{"compound": "RbLaIrO4", "space_group": "I4mm, tetragonal", "system": "+2% biaxial strain in the (100) plane, other dimensions held", "method": "PBE", "mean nearest-neighbour (NN) spacing [Å]": 2.183, "distance from rubidium to the closest atom in its first coordination shell [Å]": 2.647, "maximum first-shell bond length around rubidium [Å]": 2.980}
{"compound": "ZnSiN2", "space_group": "R3m, rhombohedral", "system": "+1.6% biaxial strain in the (0001) plane", "method": "PBEsol", "remark": "without LO-TO splitting", "highest phonon wavenumber at q = 0 (without LO–TO splitting) [1/cm]": 978}
{"compound": "RbPbI2Br", "space_group": "P4/mmm", "system": "at 3 GPa", "method": "PBE+D3", "harmonic mean of the directional hole effective masses [m_0]": 0.054}
{"compound": "MgZnO2", "space_group": "R-3m", "system": "-2% biaxial strain in the (0001) plane", "method": "rigid-ion Morse (force field)", "total energy per atom referenced to zero strain [meV atom⁻¹]": 9.044, "avg. in-plane stress (+ = tension) [GPa]": -8.069}
{"compound": "ordered CdS0.2Se0.8", "space_group": "R3m, rhombohedral", "method": "MACE-MPA-0 (machine-learned potential)", "C44 [GPa]": 11.08, "Hill-averaged Poisson ratio": 0.357, "polycrystalline longitudinal sound velocity [km/s]": 3.354, "polycrystalline transverse sound velocity [km/s]": 1.581, "θD from the mean sound velocity [K]": 171.6}
{"compound": "2H-GaAs", "method": "PBE", "mean atomic volume [Å³ per atom]": 24.0, "expt.": "GaAs (F-43m): volume = 22.59 Å³/atom (diffraction)"}
{"compound": "VSe2", "system": "two-dimensional crystal, on the lattice of VS2", "method": "LDA", "calculated band gap Eg [eV]": 0.00}
{"compound": "Mn2PBr", "space_group": "R3m, rhombohedral", "system": "at 3 GPa", "method": "rev-vdW-DF2", "remark": "doubtful", "DOS within ~0.2 eV of EF [states/eV per atom]": 0.549, "spin polarization around the Fermi energy [%]": -18.02}